* MnAl2O4 spinel (Fd-3m): PBE+U (remark: in its own antiferromagnetic order) total magnetic moment per atom 0.00 μB per atom
* Cu2ZnSnSe4 (I-42m): vdW-DF-cx (remark: the same as without the splitting, since it is a metal in vdW-DF-cx) NAC-corrected ω<sub>max</sub> at Γ 222 cm-1
* orthorhombic perovskite GaLaO<sub>3</sub>: vdW-DF3-opt2 C33 299 GPa, C44 93.3 GPa, C66 95.6 GPa
* millerite (NiS): r2SCAN+rVV10 average volume per atom 13.4 Å^3/atom [experimental value: volume 14.02 Å³/atom (diffraction)]
* δ′-LiAl3 (Pm-3m): optB88-vdW lattice parameter a 4.033 Å [experimental value: a = 4.01 Å (δ' (L1_2), precipitate in Al-Li alloys)]
* kagome-staircase V<sub>2</sub>Ni<sub>3</sub>O<sub>8</sub>: optB86b-vdW average volume per atom 10.5 Å^3/atom [experimental value: volume 10.70 Å³/atom (299 K, diffraction)]
* EuIrGe3 (I4mm): r2SCAN+rVV10, corrected for spin-orbit coupling formation enthalpy -0.66 eV atom⁻¹
* farringtonite Mg<sub>3</sub>P<sub>2</sub>O<sub>8</sub>: RPBE average volume per atom 13.2 Å^3/atom [experimental value: volume 12.18 Å³/atom (diffraction)]